Within rigid-ion Morse (force field), ZrO2 (P42/nmc) (at 5 GPa) (remark: doubtful: this method may have relaxed the cell to another structure than the given one; without LO-TO splitting) is found to have a highest zone-center phonon of 732 cm-1. Measurements on ZrO2 (tetragonal, P42/nmc) at ambient pressure find a highest zone-centre phonon of 648 cm⁻¹ (powder, Raman spectroscopy).
Within PBE, CuSn3O4 (P4/mmm) is found to have a density of states within about 0.2 eV of the Fermi level of 0.328 states/eV per atom, a spin polarisation near the Fermi level of -29.79 % and a largest spin moment on one atom of 0.403 μB.
SnSi3O8 (Pmmm) (+1% biaxial strain in the (001) plane) was studied in rigid-ion Morse (force field), where its energy relative to the unstrained cell equals 3.853 meV/atom and its mean in-plane stress, positive in tension equals 6.568 GPa.
Within PET-OMat-S (machine-learned potential), TaVN2 (P3m1) (uniaxially strained by -3% along [0001]) is found to have an energy relative to the unstrained cell of 17.31 meV/atom and a uniaxial stress, positive in tension of -17.43 GPa.
In2O (Pn-3m) was studied in PET-OMAD-S (machine-learned potential), where its elastic constant C11 equals 75.56 GPa, its elastic constant C12 equals 48.73 GPa and its elastic constant C44 equals -27.32 GPa.
NiCuAl6 (P-6m2) (at the lattice parameters of NiAgAl6) was studied in PBE, where its density of states within about 0.2 eV of the Fermi level equals 0.506 states/eV per atom.
Within GW (G₀W₀@PBE), InAlO3 (R3m) is found to have a calculated band gap of 3.96 eV.
Within PBEsol, chalcopyrite CdSiAs2 is found to have an electron effective mass of 0.05 m_e.
CoPtCu (I4mm) was studied in EAM (force field), where its lowest optical phonon at the zone centre (negative if imaginary) equals 121.7 cm⁻¹.
Sr2PdAu3Ge4 (Ibam) (25% unlike-species pairs, Ibam ordering) was studied in PBEsol, where its density of states within about 0.4 eV of the Fermi level equals 0.394 states/eV per atom and its energy relative to the C222 order equals -2.301 meV/atom.
Within PBE, ordered Hf0.5Zr0.5N (P4/mmm) is found to have a formation energy of -1.74 eV/atom.
Within PET-OMAD-S+D3(BJ) (machine-learned potential), InAl5As6 (P3m1) is found to have a formation energy of -0.31 eV/atom.
MoSTe (R3m) was studied in LDA, where its lowest optical phonon at the zone centre (negative if imaginary) equals 164.1 cm⁻¹.
GeCr2SiSe6 (R3) was studied in rVV10, where its magnetic moment equals 0.60 μB/atom.
Ni3Si (Pm-3m) (at 2.5 GPa) was studied in revPBE, where its mean Fermi velocity equals 1.632 10⁵ m/s.
CsKWF6 (I-4m2) was studied in LDA, where its lattice constant a equals 5.988 Å, its lattice constant c equals 8.464 Å, its density equals 5.142 g/cm³ and its mean distance to the nearest neighbour equals 2.191 Å.
Within r2SCAN, Ta2O5 (I4/mmm) (remark: doubtful: it includes the strain energy of another functional's geometry) is found to have an energy relative to the Cmmm structure of 154.9 meV/atom.
NbMo (Cmmm) was studied in MACE-MPA-0 (machine-learned potential) (remark: without LO-TO splitting), where its highest zone-center phonon equals 226 cm-1.
Nb2TiVO8 (Cm) (uniaxially strained by +0.75% along [010]) was studied in PBEsol, where its volume equals 12.5 Å³/atom.
Within PBE, V2N (R-3m) is found to have a formation energy of -0.84 eV/atom. Experimentally, V2N (P-31m) has a formation enthalpy of -264.5 kJ/mol, or -0.9138 eV/atom (298 K).
Within r2SCAN, Sb2RuCoO6 (P4mm) is found to have a density of states within about 0.2 eV of the Fermi level of 0.456 states/eV per atom, a spin polarisation near the Fermi level of -60.92 % and a largest spin moment on one atom of 2.740 μB.
Within PBE, ordered ZnS0.5Se0.5 (P63mc) (remark: without LO-TO splitting) is found to have a highest zone-center phonon of 321 cm-1.
ordered Sn0.2Si0.8C (Imm2) (+1% (001) biaxial strain) was studied in LDA (remark: doubtful), where its electron effective mass equals 0.34 m_e.
Within PBEsol, Ru2B3 (P63/mmc) is found to have a lowest optical phonon at the zone centre (negative if imaginary) of 124.0 cm⁻¹.
Within rSCAN, ScTaO4 (P-4m2) is found to have a calculated band gap of 3.02 eV.
Within MACE-MPA-0 (machine-learned potential), ordered GaP0.4As0.6 (I-4m2) (-1.6% (001) biaxial strain) is found to have a volume of 22.1 Å³/atom.
Within PBE, CaB6 (Pm-3m) is found to have a shear modulus (Hill average) of 84.98 GPa, a Young's modulus (Hill average) of 214.3 GPa, an elastic constant C11 of 430.4 GPa, an elastic constant C12 of 9.09 GPa, an elastic constant C44 of 41.32 GPa and a Poisson's ratio (Hill average) of 0.261. Experimentally, CaB6 (Pm-3m) has a Young's modulus of 451 GPa (CaB6 type).
Within HSE06, BiFeAl2O6 (R3) (remark: not the ground state) is found to have a magnetic moment of 0.50 μB/atom.
Within PBEsol, B6P (R-3m) (+2% biaxial strain in the (10-10) plane, other dimensions held) is found to have a static dielectric constant of 7.9.
A 2D slab of SnPtS4 (at the lattice parameters of SnPtSe4) was studied in PBEsol, where its ionization potential equals 6.32 eV.
Within PBEsol, AuNi3 (R-3m) (at the lattice parameters of AuCu3) is found to have a magnetic moment of 0.47 μB/atom. Measurements on unstrained Ni0.75Au0.25 (alloy, Fm-3m) find a saturation moment per atom of 0.32 μB (quenched solid solution, from saturation magnetisation extrapolated to 0 K).
Hf3Zr3N4O6 (Cm) (shear strain of +0.75% between the [001] and [100] directions) was studied in r2SCAN, where its energy relative to the unstrained cell equals 0.214 meV/atom and its shear stress equals 0.660 GPa.